DFT results

| crystal | space group | system | observed | method | remark | highest phonon wavenumber at q = 0 (without LO–TO splitting) [cm-1] |
|---|---|---|---|---|---|---|
| MgScCu2 | Fm-3m | - | - | hybrid DFT (HSE06) | without LO-TO splitting | 267 |
| Fe2CoNiPd4P4 | I-42m | [100]–[001] shear strain: +6.75% | - | DFT (r2SCAN) | without LO-TO splitting | 458 |
| Sr2TaNO3 | Cmcm | ε_biax = -3.6% in the (010) plane, all other strains zero | - | DFT (PBEsol) | without LO-TO splitting | 1053 |
| La2LuAlO6 | P21/c | - | - | DFT (r2SCAN) | without LO-TO splitting | 693 |
| antifluorite Mg2Ge | - | - | - | DFT (r2SCAN) | without LO-TO splitting | 264 |
| Rb2TeO4 | I4/mmm | - | - | PET-OMat-S (machine-learned potential) | without LO-TO splitting | 677 |
| AgPdP | F-43m | - | - | DFT (PBEsol) | without LO-TO splitting | 248 |
| 2H delafossite AgAlO2 | - | +1.5% biaxial strain parallel to (11-20) | unstrained AgAlO2 (3-layer polytype, R-3m): highest zone-centre phonon 711 cm⁻¹ (powder, Raman) | GAM | without LO-TO splitting | 712 |
| BaCoAsO6 | P312 | - | - | DFT (r2SCAN) | without LO-TO splitting | 717 |
| Zr3S2Se4 | R3 | - | - | r2SCAN+D3(BJ) | without LO-TO splitting | 306 |
| Hg4SeTe3 | Pm | - | - | DFT (PBEsol) | without LO-TO splitting | 161 |
| TaPt | P4/nmm | +3% biaxial strain in the (100) plane, other dimensions held | - | DFT (r2SCAN) | without LO-TO splitting | 168 |
| ZrPtGe | P21/m | - | - | DFT (PBEsol) | without LO-TO splitting | 275 |
| Nb3Se2Te4 | P3m1 | - | - | r2SCAN+rVV10 | without LO-TO splitting | 273 |
| In4Al2PSb5 | P3m1 | - | - | PET-OMAD-S (machine-learned potential) | without LO-TO splitting | 320 |
| L12 PdCu3 | - | P = 1.5 GPa | - | DFT (LDA) | without LO-TO splitting | 264 |
| Cu2O | Pn-3m | - | highest zone-centre phonon 605 cm⁻¹ (cuprite, single crystal, infrared reflectance with Kramers-Kronig transformation) | PET-OMat-S+D3(BJ) (machine-learned potential) | without LO-TO splitting | 660 |
| Y2MnFe3Al4C2 | Fmmm | - | - | MACE-MPA-0 (machine-learned potential) | without LO-TO splitting | 591 |
| Mg5STe4 | R3m | - | - | hybrid DFT (HSE06) | without LO-TO splitting | 367 |
| Mn2CoGe | F-43m | -0.75% axial strain in the [001] direction | - | DFT (r2SCAN) | without LO-TO splitting | 272 |
| marcasite-type RuN2 | - | - | - | hybrid DFT (HSE06) | without LO-TO splitting | 1077 |
| Ba3P2O2Se6 | P-3m1 | +0.75% biaxial strain parallel to (0001) | - | DFT (PBEsol) | without LO-TO splitting | 1053 |
| Sr2AlGeP | P21/m | - | - | DFT (PBEsol) | without LO-TO splitting | 350 |
| Sc2CuAl | Amm2 | - | - | hybrid DFT (HSE06) | without LO-TO splitting | 323 |